Computed values

At the DFT-PBEsol level, Ta2NbN3 [P-62m, no. 189] (-1% biaxial strain parallel to (0001)) shows a density of states within about 0.4 eV of the Fermi energy of 0.076 states/eV per atom, a strain energy per atom of 5.510 meV/atom and a mean in-plane normal stress in the tension-positive convention of -8.446 GPa.

At the DFT (LDA) level, ordered Cd0.5Hg0.5Cl2 [C2/m, no. 12] shows a volume per atom of 23 Å^3/atom.

According to DFT (LDA), a 2D sheet of Sb2Te3 (biaxial strain ε_∥ = -1.5%) (remark: without LO-TO splitting) has a highest optical phonon frequency at Γ of 185 cm^-1.

In the lab, unstrained MnFe4B2P (alloy, tetragonal Cr5B3 type, I4/mcm) shows a saturation moment per atom of 0.9387 μB (5 K, SQUID magnetometry). At the DFT (LDA) level, MnFe4B2P [I4/mcm, no. 140] (-3% biaxial strain parallel to (100)) shows a magnetic moment per atom of 0.6 μB/atom.

At the DFT-r2SCAN level, ordered Zr0.25Ti0.75Si2 [Amm2, no. 38] (uniaxial strain ε = +1.6% along [010]) shows a volume per atom of 15 Å^3/atom.

According to CHGNet 0.3.0 (machine-learned potential), AgInCuSn [Pmn2_1, no. 31] (remark: doubtful: it relaxed to a cell whose proportions differ from the given one's by over 8%) has a volume per atom of 21 Å^3/atom.

When unstrained CdIn2Se4 (β) is measured, the smallest direct gap is 1.49 eV (300 K, unpolarized, absorption). At the HSE06@PBE level, CdIn2Se4 [Aem2, no. 39] (at the lattice parameters of ZnIn2Se4) shows a theoretical lowest direct bandgap of 1.435 eV.

According to optB88-vdW, Ag2Ga2SSe3 [P3m1, no. 156] has a density of states within about 0.2 eV of the Fermi energy of 0.671 states/eV per atom.

At the DFT-r2SCAN level, Cd3SSeTe [P3m1, no. 156] (remark: without LO-TO splitting) shows a highest optical phonon frequency at Γ of 266 cm^-1.

According to GFN1-xTB (tight binding), ordered Sn0.2Si0.3Ge0.5 [I-4m2, no. 119] (+1.5% biaxial strain parallel to (100)) has a strain energy per atom of 4.381 meV/atom and a mean in-plane normal stress in the tension-positive convention of 1.844 GPa.

According to DFT-PBEsol, Y2Sc3GaN6 [P3m1, no. 156] has an E_form of -1.6 eV/atom.

At the DFT-PBEsol level, LiBiZr2Se6 [Pmm2] shows a volume per atom of 28 Å^3/atom.